DFT results

According to MACE-MPA-0 (machine-learned potential), O6 Pb1 Sn1 Zr2 [P4/mmm, #123] (remark: without LO-TO splitting) has a highest zone-center phonon frequency of 736 cm⁻¹.

In experiments on unstrained Al2O3 (corundum, R-3c), the highest zone-centre phonon is 751 cm⁻¹ (ceramic, Raman backscattering). At the PET-MAD-S 1.6+D3(BJ) (machine-learned potential) level, Al2O3 [R3m] (-1.2% uniaxial strain along [0001]) (remark: without LO-TO splitting) shows a highest zone-center phonon frequency of 867 cm⁻¹.

At the GGA-PBEsol level, ordered Sn$_{0.5}$Ge$_{0.25}$Si$_{0.25}$ [P$\bar{4}$m2, #115] (remark: doubtful: the k-mesh, or the interpolation on it, may be too coarse; without LO-TO splitting) shows a highest zone-center phonon frequency of 322 cm⁻¹.

At the GGA-PBEsol level, Ba2 O6 Pb1 Sn1 [I4/m, #87] (remark: without LO-TO splitting) shows a highest zone-center phonon frequency of 663 cm⁻¹.

According to MACE-MPA-0 (machine-learned potential), Ir1 Pt1 W2 [Pmm2, #25] (remark: without LO-TO splitting) has a highest zone-center phonon frequency of 152 cm⁻¹.

As measured, unstrained Ag1 Br1 (rock-salt, Fm-3m) has a zone-centre TO phonon of 79.6 cm⁻¹. According to DFT-LDA, Ag1 Br1 [Fm$\bar{3}$m, #225] (same cell size and shape as AgCl) (remark: without LO-TO splitting) has a highest zone-center phonon frequency of 145 cm⁻¹.

At the MACE-MPA-0 (machine-learned potential) level, Mn3 Pb2 V3 [Pm, #6] (remark: without LO-TO splitting) shows a highest zone-center phonon frequency of 196 cm⁻¹.

At the SevenNet-0 (machine-learned potential) level, Co3 Mo1 [Pm$\bar{3}$m, #221] (remark: without LO-TO splitting) shows a highest zone-center phonon frequency of 226 cm⁻¹.

At the GGA-PBE level, As1 Zr1 [Fm$\bar{3}$m, #225] (remark: without LO-TO splitting) shows a highest zone-center phonon frequency of 227 cm⁻¹.

At the SevenNet-0 (machine-learned potential) level, Ir1 O4 Ta1 [Pmn2$_{1}$, #31] (remark: without LO-TO splitting) shows a highest zone-center phonon frequency of 680 cm⁻¹.

In the lab, unstrained O2 Si1 (rutile (stishovite), P42/mnm) shows a highest zone-centre phonon of 967 cm⁻¹ (Raman scattering). At the GGA-PBE level, O2 Si1 [I4$_{1}$/amd, #141] (uniaxial [100] strain of -1.6%) (remark: without LO-TO splitting) shows a highest zone-center phonon frequency of 948 cm⁻¹.

At the PET-OMAD-S (machine-learned potential) level, Zn3GaPAs2 [P-6m2] (remark: without LO-TO splitting) shows a highest zone-center phonon frequency of 377 cm⁻¹.

At the GGA-PBE level, Pb1 Se5 Sn4 [I4/mmm, #139] (remark: without LO-TO splitting) shows a highest zone-center phonon frequency of 139 cm⁻¹.

At the PET-OMAD-S (machine-learned potential) level, SnSi4C5 [R3m] (remark: without LO-TO splitting) shows a highest zone-center phonon frequency of 899 cm⁻¹.

At the GGA-PBEsol level, a sheet of WMoS4 (+1.5% biaxial strain in its plane) (remark: without LO-TO splitting) shows a highest zone-center phonon frequency of 453 cm⁻¹.

At the r²SCAN level, Al2 Co1 Ru1 [P4/mmm, #123] (-2.4% biaxial (001) strain at constant perpendicular cell length) (remark: without LO-TO splitting) shows a highest zone-center phonon frequency of 416 cm⁻¹.

According to rigid-ion Morse (force field), Zr4TiO10 [Immm] (remark: without LO-TO splitting) has a highest zone-center phonon frequency of 899 cm⁻¹.

At the GGA-PBE level, ordered Sn$_{0.2}$Ge$_{0.8}$S$_{0.4}$Se$_{0.6}$ [R3m, #160] (remark: without LO-TO splitting) shows a highest zone-center phonon frequency of 246 cm⁻¹.

Measurements on In1 Sb1 (zinc blende, F-43m) find a highest zone-centre phonon of 180 cm⁻¹ (Raman spectroscopy). At the DFT-LDA level, In1 Sb1 [P4/mmm, #123] (remark: without LO-TO splitting) shows a highest zone-center phonon frequency of 88 cm⁻¹.

According to EAM (force field), Al2 Pt3 Ti1 [P$\bar{3}$m1, #164] (remark: without LO-TO splitting) has a highest zone-center phonon frequency of 231 cm⁻¹.

When CdS (F-43m) is measured, the highest zone-centre phonon is 246 cm⁻¹ (film, 4.1 nm, 100 K, in situ resonant Raman). At the revPBE+D3 level, hawleyite (CdS) (uniaxial [111] strain of +0.75%) (remark: without LO-TO splitting) shows a highest zone-center phonon frequency of 248 cm⁻¹.

At the SevenNet-l3i5 (machine-learned potential) level, Co4 Mo1 Ti1 [P$\bar{6}$m2, #187] (remark: without LO-TO splitting) shows a highest zone-center phonon frequency of 389 cm⁻¹.

According to GGA-PBE, ZnAl2Se4 [I-4] (-3% uniaxial strain along [001], other dimensions held) (remark: without LO-TO splitting) has a highest zone-center phonon frequency of 365 cm⁻¹.

At the SevenNet-0 (machine-learned potential) level, Ni1 Pd1 Pt1 Ru1 [Pmmm, #47] (remark: without LO-TO splitting) shows a highest zone-center phonon frequency of 201 cm⁻¹.